As measured, Ga7Te10 (R32) has a volume of 31.10 Å³/atom (diffraction). With DFT-r2SCAN, we obtain for Ga7Te10 [#155] a V/N of 33 Å³ per atom.

Calculations on ordered Mg0.2Cd0.8O [#82] with r2SCAN+rVV10 yield a V/N of 15 Å³ per atom.